1. LaCuOS (P-6m2), (11-20) surface, 8.0 Å film: HSE06 theoretical Eg (direct) 2.953 eV [measured: bulk LaCuOS (P4/nmm): band gap = 3.1 eV (298 K)]
2. PdF4 (I4_1md): PBE theoretical Eg (direct) 0.712 eV
3. Mg2Zn3S3Se2 (11-20) (R3m), 5.9 Å slab: PW91 theoretical Eg (direct) 2.980 eV
4. YNbO4 (P2/c): WC theoretical Eg (direct) 3.735 eV [measured: YNbO4 (monoclinic fergusonite, C2/c): band gap = 4.56 eV (powder, 300 K, diffuse reflectance)]
5. MgZnSe2, (11-20) film, about 8 Å thick ({110} on the underlying cubic axes), with O for the outermost Se: HSE06 theoretical Eg (direct) 2.740 eV
6. Al2CS (R3m), (11-20) surface, 6.9 Å film: HSE06@PBE theoretical Eg (direct) 2.041 eV
7. BeZn2S2Se (010) (Imm2), 22.2 Å slab: PBEsol theoretical Eg (direct) 2.568 eV
8. In2O3 (C2/c), (001) surface, 7.9 Å film: PBEsol theoretical Eg (direct) 1.403 eV [measured: bulk In2O3 (Ia-3): band gap = 2.61 eV]
9. γ-LiAlO2 (001), 4.7 Å slab: WC theoretical Eg (direct) 3.520 eV
10. Y2ScInN4 (100) (I-4m2), 12.0 Å slab: PBE0+D3(BJ) theoretical Eg (direct) 2.799 eV
11. rock-salt SrSe (Fm-3m), (110) surface, 11.0 Å film: r2SCAN theoretical Eg (direct) 2.127 eV [measured: bulk SrSe (NaCl type, Fm-3m): smallest direct gap = 4.47 eV (single crystal, 2 K, direct gap at X point)]
12. HfO2, (100) film, about 9 Å thick, with Sn for the outermost Hf: HSE06@PBE theoretical Eg (direct) 2.205 eV